DFT results

Q: What does GGA-PBE give for Ca₂Zn₃O₅ (#71)?
A: The volume is 12.4 Å³/atom.

Task: estimate the r2SCAN meta-GGA result for CoIr₂NiSi₄ (#6) (at 12 gigapascals).
Answer: volume 12.3 Å³/atom

Task: estimate the GGA-PBEsol result for GdScO₃ (gadolinium scandium oxide) (#156).
Answer: volume 12.4 Å³/atom
When GdScO3 (Pnma) is measured, the volume is 12.47 Å³/atom (diffraction).

Task: estimate the PET-OMAD-S (machine-learned potential) result for In₂SbBi (#160) (-0.8% isotropic strain within the (0001) plane).
Answer: volume 35.8 Å³/atom

Q: What does GGA-PBEsol give for NbMo₃C₂N₂ (#156) (-1.6% [11-20] uniaxial strain)?
A: The volume is 10.2 Å³/atom.

Task: estimate the SevenNet-l3i5 (machine-learned potential) result for Ru₇Co (#47) (+2.4% isotropic strain within the (001) plane).
Answer: volume 14.0 Å³/atom

Q: What does GGA-PBE give for SbO₂ (antimony(III,V) oxide) (#225)?
A: The volume is 12.6 Å³/atom.
Experimentally, SbO2 (Pna21) has a volume of 12.90 Å³/atom (diffraction).

Task: estimate the GGA-PBE result for MoAg (#65) (-0.8% isotropic strain within the (100) plane).
Answer: volume 16.4 Å³/atom

Task: estimate the PET-MAD-S 1.6+D3(BJ) (machine-learned potential) result for MgZnO2 (R3m).
Answer: volume 11.7 Å³/atom

Q: What does WC give for SrFeO₂ (#123) (in the ferromagnetic phase) (remark: doubtful)?
A: The volume is 13.0 Å³/atom.
When SrFeO2 (P4/mmm) is measured, the volume is 13.84 Å³/atom (diffraction).

Task: estimate the BLYP result for CdHg₃Zn₂O₆ (#156) (at 12 gigapascals).
Answer: volume 14.8 Å³/atom

Task: estimate the MACE-MPA-0 (machine-learned potential) result for Na₂Li₂OS (#166).
Answer: volume 16.9 Å³/atom

Task: estimate the GGA-PBEsol result for Ti₂CN (#25) (+0.8% [010] uniaxial strain).
Answer: volume 10.1 Å³/atom

Task: estimate the PET-OMAD-S (machine-learned potential) result for LuCu₅ (#216) (-1% isotropic strain within the (001) plane).
Answer: volume 13.5 Å³/atom

Q: What does PET-OMat-S (machine-learned potential) give for MnCdPI (#156)?
A: The volume is 24.1 Å³/atom.

Q: What does GGA-PBEsol give for K₂BiNbO₆ (#25)?
A: The volume is 13.8 Å³/atom.